DFT results

| Crystal | Space group | Theory | Smallest direct gap from eigenvalue self-consistent GW0 [eV] | lab value |
|---|---|---|---|---|
| zincblende MgTe | - | evGW0 from r2SCAN | 4.28 | band gap 3.4 eV (zincblende, direct, low temperature) |
| InSiO$_3$ | P$\bar{3}$1m | evGW0 from r2SCAN | 4.57 | - |
| CaMg$_2$N$_2$ | P$\bar{3}$m1 | evGW0 from r2SCAN | 3.97 | band gap 3.2 eV (trigonal P-3m1, powder, 300 K, diffuse reflectance) |
| Cs$_3$Bi | Fm$\bar{3}$m | evGW0 from r2SCAN | 1.84 | - |
| Ba2InNbO6 | Fm-3m | evGW0 from r2SCAN | 5.87 | - |
| ordered Cd$_{0.5}$Zn$_{0.5}$Te | I$\bar{4}$2d | evGW0 from r2SCAN | 2.13 | - |
| MgGa2SnN4 | Pmn21 | evGW0 from r2SCAN | 2.96 | - |
| CaSnGeO5 | P-1 | evGW0 from r2SCAN | 5.63 | - |
| Zn$_2$SnS$_4$ | I$\bar{4}$2m | evGW0 from r2SCAN | 3.38 | - |
| Na$_5$CuI$_4$ | I4/mmm | evGW0 from r2SCAN | 3.58 | - |
| orthorhombic Sr$_2$Si | - | evGW0 from r2SCAN | 0.99 | - |
| SrCa$_5$O$_6$ | C2/m | evGW0 from r2SCAN | 6.97 | - |